First-principles data

Calculations on Mg2Rh4AlSn (P4/mmm) with r2SCAN yield a σ_abs/V for a small spherical nanoparticle in water at λ = 400–700 nm of 18 μm²/μm³ and a σ_abs/V for a small spherical nanoparticle in water at λ = 700–1350 nm of 5.7 μm²/μm³.

Calculations on perovskite cerium scandate with r2SCAN+U yield a band gap pressure coefficient of -4.9 meV/GPa, a calculated volumetric deformation potential of the energy gap of 0.83 eV, a calculated volume deformation potential of the minimum direct band gap of 0.63 eV, a logarithmic volume derivative of the magnetic moment of 0.08 and a bulk modulus B of 169 GPa. Experimentally, CeScO3 (Pnma) has a bulk modulus of 177 GPa (orthorhombic perovskite, 300 K, synchrotron powder XRD).

Calculations on InPd2BaSb (No. 129) with r2SCAN+rVV10 yield a reflectance dip wavelength of 440 nm and a reflectivity at the bottom of the spectral dip of 37 %.

With r2SCAN, we obtain for Hf5Ge4 (No. 62) a hafnium 5d occupation number per atom of 3.1, an EF-referenced center of mass of the occupied Hf 5d partial DOS of -2.43 eV, a germanium 4s occupation number per atom of 1.3, an EF-referenced center of mass of the occupied Ge 4s partial DOS of -9.37 eV, a germanium 4p occupation number per atom of 3.0 and an EF-referenced center of mass of the occupied Ge 4p partial DOS of -3.36 eV.

Calculations on Al5AuIrLa (No. 44) with r2SCAN yield a lanthanum 5d occupation number per atom of 2.1, an EF-referenced center of mass of the occupied La 5d partial DOS of -2.61 eV, a lanthanum 4f occupation number per atom of 0.2, an EF-referenced center of mass of the occupied La 4f partial DOS of -1.59 eV, an iridium 5d occupation number per atom of 8.2 and an EF-referenced center of mass of the occupied Ir 5d partial DOS of -3.39 eV.

Calculations on SnPtRuSc (No. 119) with r2SCAN yield a calculated energy gap including spin-orbit interaction of 0.00 eV.

With r2SCAN, we obtain for Rh2ThSi2 (No. 139) an interband imaginary permittivity ε″ at 3 eV of 12 and an interband imaginary permittivity ε″ at 5 eV of 9.1.

With r2SCAN, we obtain for AlYSr2S5 (No. 36) a V/N of 24.0 Å³/atom.